Simulation summary

We ran DFT-r2SCAN on Sn2SiGe3 (P3m1) and found that its formation energy is 0.09 eV per atom.
We ran PET-OMat-S (machine-learned potential) on BaNiO2 (Cmcm) (+2.4% shear strain between [001] and [010]) (remark: without LO-TO splitting) and found that its highest zone-center phonon is 540 cm⁻¹.
We ran PBEsol+DMFT on TiNb2TaC3 (R3m) and found that its computed band gap is 0.00 eV.
We ran PET-OMAD-S (machine-learned potential) on Ta3NbAsN3 (Cm) and found that its shear modulus (Hill average) is 149.8 GPa, its Young's modulus (Hill average) is 378.7 GPa, its Poisson's ratio (Hill average) is 0.264, its longitudinal speed of sound in a polycrystal is 6.059 km/s, its transverse speed of sound in a polycrystal is 3.432 km/s and its elastic Debye temperature is 492.4 K.
When Cd2Zn3S2Se3 (R3m) (+1% biaxial strain in the (11-20) plane) is calculated with DFT-PBEsol, the lowest optical phonon at the zone centre (negative if imaginary) is 30.29 cm⁻¹.
We ran TM on Ge2S3 (C2/m) and found that its computed band gap is 0.00 eV.
When BaNiO3 (P63mc) is calculated with TASK, the computed smallest direct gap is 1.642 eV.
When Mg2Cu (P63/mmc) is calculated with DFT-r2SCAN, the volume is 17.4 Å³ per atom. When Mg2Cu (Fddd) is measured, the volume is 18.22 Å³/atom (diffraction).
We ran DFT-HSE06 on LaAgAu2 (I4/mmm) and found that its formation energy is -0.58 eV per atom.
We ran PET-OMat-S (machine-learned potential) on Na2Mg2SbBi (P4mm) and found that its formation energy is -0.44 eV per atom.
When α-ThSi2-type LaSi2 is calculated with AM05, the computed band gap is 0.00 eV. Measurements on LaSi2 (I41/amd) find a band gap of 0 eV (tetragonal, a metal, no gap).
When Tl4H4Te3Se (P1) is calculated with SevenNet-l3i5+D3(BJ) (machine-learned potential) (remark: doubtful: the cell and its end members may not have kept one structure), the energy of mixing from TlHSe and TlHTe in the P-1 structure is 2.719 meV/atom.
We ran DFT-r2SCAN on Cd2CuInS4 (I-42m) and found that its density is 4.750 g/cm³, its mean distance to the nearest neighbour is 2.398 Å, its lattice constant a is 5.680 Å, its lattice constant c is 11.52 Å and its mean distance from the Cd site to its 4 nearest neighbours is 2.540 Å.
We ran r2SCAN+D3(BJ) on Hf2TiSe3Te3 (P3m1) (at 0.5 GPa) and found that its change in volume is -1.695 %.
We ran DFT-PBEsol on FrCdCl3 (Pm-3m) and found that its formation energy is -1.50 eV per atom.
We ran PET-OMat-S (machine-learned potential) on ordered Ta0.5Nb0.5SiC2 (P3m1) (-4.5% biaxial strain in the (10-10) plane, other dimensions held) and found that its lowest optical phonon at the zone centre (negative if imaginary) is 30.53 cm⁻¹.
When antifluorite Sr2Si is calculated with DFT-PBEsol, the volume is 35.8 Å³ per atom. Measurements on Sr2Si (Pnma) find a volume of 33.35 Å³/atom (diffraction).
We ran SevenNet-l3i5 (machine-learned potential) on K5PS (P4/mmm) and found that its formation energy is -0.56 eV per atom.
We ran PET-OMat-S (machine-learned potential) on MgCu2ZrTe4 (I-42m) and found that its elastic constant C44 is 11.87 GPa, its Poisson's ratio (Hill average) is 0.390, its longitudinal speed of sound in a polycrystal is 3.386 km/s, its transverse speed of sound in a polycrystal is 1.440 km/s and its elastic Debye temperature is 155.0 K.
When PdIrGe (P63mc) is calculated with DFT-PBEsol (remark: without LO-TO splitting), the highest zone-center phonon is 245 cm⁻¹.
When Nb (Im-3m) (+0.75% uniaxial strain along [001]) is calculated with DFT-r2SCAN, the density of states within about 0.2 eV of the Fermi level is 1.476 states/eV per atom, the mean Fermi velocity is 5.759 10⁵ m/s, the Drude plasma energy (mean over directions) is 9.254 eV, the Drude plasma energy (in the basal plane) is 9.281 eV, the Drude plasma energy (along c) is 9.199 eV and the resistivity times mean free path, ρλ (mean over directions) is 3.968 10⁻¹⁶ Ω m². Experiment gives unstrained Nb (Im-3m) a plasma energy of 7.21 eV (from infrared Drude fit, optical), a plasma energy of 7.91 eV (from infrared Drude fit, optical) and a product of resistivity and mean free path of 3.7 10⁻¹⁶ Ω m² (the empirical constant of Goodman and Kuhn).
We ran DFT-PBEsol on Nb3Co (Pm-3n) and found that its lowest optical phonon at the zone centre (negative if imaginary) is 118.9 cm⁻¹, its electron-phonon coupling constant λ is 0.421 and its electrons' mean free path at 300 K is 4.501 nm.
We ran HISS on ordered Sr0.75Ca0.25RhSn (I4mm) and found that its computed band gap is 0.00 eV.
When In4NP2As (R3m) is calculated with PET-MAD-S 1.6 (machine-learned potential) (remark: without LO-TO splitting), the highest zone-center phonon is 518 cm⁻¹.
When NaInRuH6 (P312) is calculated with DFT (LDA), the volume is 10.8 Å³ per atom.
We ran MACE-MPA-0 (machine-learned potential) on Li2BaTe2 (I4/mmm) and found that its bulk modulus is 26 GPa.
When Ca6ZrSe8 (Fm-3m) (-2.25% biaxial strain in the (001) plane, other dimensions held) is calculated with AM05, the computed band gap is 1.53 eV.
When Hf2SnPtS8 (P3m1) is calculated with rVV10, the volume is 22.1 Å³ per atom.
We ran DFT-r2SCAN on CoPtSi4 (P4/mmm) and found that its density is 7.197 g/cm³, its mean distance to the nearest neighbour is 2.343 Å, its mean distance from Co to its 8 nearest neighbours is 2.315 Å and its mean distance from Pt to its 8 nearest neighbours is 2.485 Å.
We ran DFT-HSE06 on SrB2SiO6 (R-3) and found that its computed band gap is 7.55 eV.
When CaPdAuP2 (I-4m2) is calculated with DFT-r2SCAN, the formation energy is -0.69 eV per atom.
We ran PET-OMAD-S (machine-learned potential) on Ru3Al5 (I4mm) and found that its shear modulus (Hill average) is 76.50 GPa, its Young's modulus (Hill average) is 196.5 GPa, its Poisson's ratio (Hill average) is 0.284, its longitudinal speed of sound in a polycrystal is 6.249 km/s, its transverse speed of sound in a polycrystal is 3.430 km/s and its elastic Debye temperature is 472.5 K.